Calculated properties

Compound, Space group, Case, Method, Remark, Result, experiment
BaMg2Sb2 (barium magnesium antimonide), "P-3m1, trigonal", -, PBEsol, -, lowest q = 0 optical phonon frequency ν_opt (minus sign if imaginary) 69.97 cm-1; isotropic average of the lattice thermal conductivity tensor at room temperature 6.333 W m⁻¹ K⁻¹; lattice thermal conductivity κ⊥ (normal to c) at room temperature 6.512 W m⁻¹ K⁻¹; κph ∥ c at room temperature 5.976 W m⁻¹ K⁻¹; Tr(κL)/3 at room temperature with zero isotopic mass variance 6.453 W m⁻¹ K⁻¹, -
cubic HgF2, -, at 3 GPa, PBE+SOC, -, hole eff. mass (directional harmonic avg.) 2.225 m_0, -
B1 TiC, -, (110)-plane biaxial strain: +1.6%, PBEsol, without LO-TO splitting, highest Γ-point phonon frequency 541 cm-1, -
BeZnS2 (beryllium zinc sulfide), "P3m1, trigonal", "under biaxial strain of +3% in the (0001) plane, other dimensions fixed", PET-MAD-S 1.6 (machine-learned potential), -, E_strained − E_unstrained 17.83 meV atom⁻¹; average in-plane stress (σxx + σyy)/2 (tensile > 0) 5.255 GPa, -
calcite LuBO3, "R-3c, rhombohedral", -, PBEsol, -, lowest q = 0 optical phonon frequency ν_opt (minus sign if imaginary) 97.51 cm-1; isotropic average of the lattice thermal conductivity tensor at room temperature 7.819 W m⁻¹ K⁻¹; lattice thermal conductivity κ⊥ (normal to c) at room temperature 7.690 W m⁻¹ K⁻¹; κph ∥ c at room temperature 8.076 W m⁻¹ K⁻¹; Tr(κL)/3 at room temperature with zero isotopic mass variance 7.929 W m⁻¹ K⁻¹, -
ZnSiN2, "P3m1, trigonal", (0001)-plane biaxial strain: +2%, HSE06@PBE, -, computed Eg (direct) 2.054 eV, -
wurtzite BP, P63mc, +1% uniaxial strain along [0001], PBEsol, -, V/N 11.6 Å³ per atom, unstrained BP (F-43m): volume 11.77 Å³/atom (diffraction)
ordered Sc0.5In0.5N, "R3m, rhombohedral", "under biaxial strain of +1.6% in the (0001) plane, other dimensions fixed", MACE-MPA-0+D3(BJ) (machine-learned potential), -, E_strained − E_unstrained 7.233 meV atom⁻¹; average in-plane stress (σxx + σyy)/2 (tensile > 0) 4.626 GPa, -
Ti3AlC, Pm-3m, -, PBEsol, -, cell length a 4.140 Å; crystallographic density Dx 4.273 g/cm3; average nearest-neighbour interatomic distance 2.242 Å; mean bond length at the Al site for 12-fold coordination 2.927 Å, a = 4.16 Å (perovskite)
AlBP2, "R3m, rhombohedral", -, PBEsol, -, cell length a 3.503 Å; unit-cell edge length c 17.84 Å; crystallographic density Dx 2.620 g/cm3; average nearest-neighbour interatomic distance 2.075 Å; shortest B–neighbor distance in the first coordination shell 1.965 Å; longest center-to-vertex distance in the B coordination polyhedron 2.111 Å, -
NbRuPtTi intermetallic, "P4mm, tetragonal", -, PET-MAD-S 1.6 (machine-learned potential), -, arithmetic mean of the Voigt and Reuss shear moduli 56.68 GPa; Young's modulus (Voigt–Reuss–Hill average) 154.5 GPa; C11 247.3 GPa; C12 136.4 GPa; C13 165.3 GPa; C33 273.1 GPa, -
zinc-blende BeSe, -, "ε_[111] = +0.75%, uniaxial", LDA, -, V/N 16.5 Å³ per atom, -
AuPd2In intermetallic, "P3m1, trigonal", -, r2SCAN, -, V/N 17.4 Å³ per atom, -
TiWN2, P-6m2, -, PBEsol, -, C13 141.9 GPa; C33 761.6 GPa; C44 234.5 GPa; Poisson's ratio from the Hill-averaged bulk and shear moduli 0.211; longitudinal wave speed cL in a polycrystal 7.768 km s⁻¹; polycrystalline shear wave velocity 4.701 km s⁻¹, -
antiperovskite Sr3NSb, "Pm-3m, cubic", at 1 GPa, PBEsol, -, V/N 26.5 Å³ per atom, -
Cd3STe2, "I-4m2, tetragonal", -, PET-OMAD-S (machine-learned potential), -, formation energy per atom -0.44 eV/atom, -